HSE06 gives Au3Ag4 in Immm (remark: doubtful: it includes the strain energy of another functional's geometry) an energy of formation of -0.1 eV per atom.
r2SCAN gives neutral V(N) (site 1 of 3) in Hf6CN5 in R-3 (48 atoms per supercell) a density of states within about 0.4 eV of the Fermi level of 0.217 states/eV per atom.
r2SCAN predicts that Ga(Sn) (site 1 of 2) in NaLiSn2Br6 in R3 (substituted fraction x = 1/6) has a lattice constant a of 7.444 Å, a lattice constant c of 20.24 Å, a mean distance from the doped site to its 6 nearest neighbours of 2.964 Å and a change in volume per atom of -0.252 %.
r2SCAN gives Zr5Cu2Al in C2/m a density of states within about 0.4 eV of the Fermi level of 0.818 states/eV per atom.
r2SCAN gives HfCr3Zn2N2 in Cm a net moment of 0.8 μB per atom.
HSE06+D3 predicts that a 2D slab of BiSBr (bismuth sulfide bromide) in P21/m (5L) has an ionization potential of 6.9 eV.
HISS gives Mn2Fe in C2/m a density of states within about 0.2 eV of the Fermi level of 0.696 states/eV per atom.
HSE06 predicts that As(Te) (site 4 of 4) in Cd5HgS2Te4 in P3m1 (substituted fraction x = 1/12) has a theoretical widest gap near the Fermi level of 0.701 eV and a theoretical gap between filled and empty levels of 0.000 eV.
PBEsol gives neutral Ni(Ga) (site 2 of 2) in Ir4NiCuGa2 in P4/mmm (32 atoms per supercell) a density of states within about 0.4 eV of the Fermi level of 0.972 states/eV per atom, a spin polarisation near the Fermi level of -5.89 %, a net spin moment of the cell of 6.038 μB and a largest spin moment on one atom of 0.707 μB.
mBEEF predicts that a neutral S vacancy (site 1 of 5) in Sn2Pt2S7Te in Cm (24-atom cell, from the pure elements) (remark: doubtful: it includes the strain energy of another functional's geometry) has a defect formation energy of 1.5 eV.
PBEsol predicts that Si(As) in NaCl-type indium(III) arsenide (12.5% Si doping) has a density of states within about 0.4 eV of the Fermi level of 0.503 states/eV per atom.
SCAN+rVV10 gives neutral V(Al) in Ni2ZnAl2 in P-3m1 (30 atoms per supercell) a density of states within about 0.4 eV of the Fermi level of 0.453 states/eV per atom.
r2SCAN predicts that BaAgSn in P4/nmm has a density of states within about 0.4 eV of the Fermi level of 0.619 states/eV per atom.
PBEsol+DMFT gives neutral V(N) in Ti2BN in Cmcm (32 atoms per supercell) a largest lasting moment of a d shell in the paramagnet of 0.204 μB and a largest instantaneous moment of a d shell of 1.588 μB.
r2SCAN predicts that neutral V(Rh) (5-fold site) in Ca2Rh3PtSn4 in P-4m2 (30-atom host supercell, chemical potentials taken from the elemental phases) has a defect formation energy of 1.1 eV.
r2SCAN gives a (11-20)-oriented NaInSe2 surface in R-3m (9.9 Å slab) an ionization potential of 5.2 eV.
AM05 predicts that Mo(Bi) in kusachiite (copper bismuthate) (substituted fraction x = 1/8) (remark: not the ground state) has a theoretical widest gap near the Fermi level of 0.253 eV and a theoretical gap between filled and empty levels of 0.000 eV. As measured, undoped Bi2CuO4 (JCPDS 84-1969 phase, P4/ncc) has a band gap of 1.72 eV (powder, UV-vis diffuse reflectance).
r2SCAN predicts that As(N) (site 8 of 8) in ordered In0.5Ga0.5N in Cm (substituted fraction x = 1/16) has a substitution energy of 1.9 eV.
BLYP predicts that La2MnRh3Sb4 in C222 has a density of states within about 0.4 eV of the Fermi level of 0.585 states/eV per atom, a spin polarisation near the Fermi level of -3.92 % and a largest spin moment on one atom of 3.697 μB.
PBEsol gives a neutral Ga-on-Al antisite in Ti3Ir2CuGaAl2 in Amm2 (27-atom cell) a density of states within about 0.4 eV of the Fermi level of 0.508 states/eV per atom.
PBEsol predicts that MgPd4In3 in I4/mmm has a density of states within about 0.4 eV of the Fermi level of 0.348 states/eV per atom.
r2SCAN gives Hf2ZrNbN4 in I-4m2 a density of states within about 0.2 eV of the Fermi level of 0.372 states/eV per atom.
SevenNet-l3i5+D3(BJ) (machine-learned potential) predicts that ScBi4SbTe9 in Cm has an energy of formation of -0.4 eV per atom.
r2SCAN+SOC gives neutral Hf(i) in HfZr6In in P4/mmm (32 atoms per supercell) a density of states within about 0.4 eV of the Fermi level of 1.056 states/eV per atom.
r2SCAN+D3(BJ) predicts that neutral V(At) in LaSAt in R-3m (24-atom host supercell, chemical potentials taken from the elemental phases) has a defect formation energy of 3.6 eV.
PBEsol gives the (10-10) surface of V2GaC in P63/mmc (12.6 Å film) a density of states within about 0.2 eV of the Fermi level of 0.735 states/eV per atom.
r2SCAN gives a (110)-oriented Sc4ZrNi5 surface in P4/mmm (8.8 Å slab) a work function of 3.5 eV.
rVV10+SOC predicts that a 2D slab of GdSI in Pmmn (2L) has a net moment of 2.3 μB per atom.
LAK gives neutral V(Sc) in Mg2ScZn in F-43m (32 atoms per supercell) a density of states within about 0.4 eV of the Fermi level of 0.423 states/eV per atom.
r2SCAN+rVV10 predicts that the (001) surface of IrAsTe in P213 (15.4 Å film) has an electron affinity of 4.6 eV.
HSE06 gives a (10-10)-oriented Ti3W3Al2 surface in R32 (6.1 Å slab) a theoretical band gap of 0.0 eV.
r2SCAN+D3(BJ) predicts that Ta2MoVS8 in Pmm2 has an energy of formation of -1.2 eV per atom.